DFT results

[DFT-PBEsol] β-Ag2Te [P21/c], (001) surface, 11.4 Å film: γ_surf = 0.49 J/m2
[DFT-PBEsol] rhenium ditelluride (ReTe₂) [Pa3̄], (110) face, 6.9 Å thick: work function = 4.53 eV
[DFT-PBE] Ta₄Cu₃PtAl₈ [Immm]: average distance d_avg from Pt to the 12 nearest atoms = 2.831 angstrom
[PBE+D3(BJ)] WMoSe4 [Cm], sheet, 2 layers: calculated E_gap = 1.14 eV [observed: Mo0.5W0.5Se2 (monolayer, P63/mmc): optical gap = 1.63 eV (monolayer, 12 K, photoluminescence)]
[PBE+D3(BJ)] (112̄0) CaAgAs surface [P6₃/mmc], 4.4 Å thick: calculated E_gap = 0.67 eV
[DFT-PBE] (010) MgSb₂ surface [P2₁/m], 4.0 Å thick: calculated E_gap = 0.00 eV
[DFT-r2SCAN] Sc2InGaO6 [R3]: enthalpy of mixing ΔH_mix from the R32 end members ScInO₃ and ScGaO₃ = -1.956 meV atom⁻¹
[DFT-PBE] barium selenite (BaSeO₃) [P2₁/m]: calculated E_gap = 3.78 eV
[DFT-HSE06] (112̄0) ordered Si₀.₅Ge₀.₂₅Sn₀.₂₅ surface [R3m], H-terminated 8.2 Å slab: CBM depth below vacuum = 3.13 eV
[PET-OMat-S (machine-learned potential)] YAgPb [P6̄2m]: cell volume per atom = 25.0 Å3/atom
[DFT-PBEsol] Ge₅Si₂C₅ [Pm]: lattice parameter a = 5.887 angstrom, unit-cell edge length b = 3.273 angstrom, lattice parameter c = 8.183 angstrom
[DFT-PBEsol] MgGeAs2 [I-42d]: calculated E_gap = 0.68 eV
[DFT-PBEsol] hexagonal diamond (carbon), (101̄0) face, H-terminated 6.5 Å slab: E_surf with the bulk solid and H₂ molecules as reference states = -0.645 J/m2
[DFT-HSE06] wurtzite AlAs [P63mc], (10-10) surface, 10.3 Å film (remark: doubtful: the k-points may have missed a band edge, or a crossing of bands): CBM depth below vacuum = 3.56 eV [observed: AlAs (zincblende, F-43m): electron affinity = 3.5 eV (298 K)]
[DFT-PBEsol] (112̄0) ordered InP₀.₅Sb₀.₅ surface [R3m], 8.8 Å thick: γ_surf = 0.45 J/m2
[DFT (LDA)] Al₆P₂AsSb₃ [Pmm2], neutral antisite Al on the P sublattice (AlP) (site 2 of 2), 24-atom supercell, elemental reference states (remark: doubtful: it includes the strain energy of another functional's geometry): E_form = 3.36 eV